First-principles data

SnCdSe2 in P3m1 / PET-OMAD-S (machine-learned potential) / volume per atom: 32.0 Å³/atom
delafossite CuAlO2 in R-3m / DFT-PBEsol / volume per atom: 9.9 Å³/atom [experiment: volume 10.04 Å³/atom (diffraction)]
B2 TiCo / DFT-PBE (remark: doubtful) / volume per atom: 13.1 Å³/atom
CeNi2B2C in I4/mmm / DFT-PBEsol / volume per atom: 10.9 Å³/atom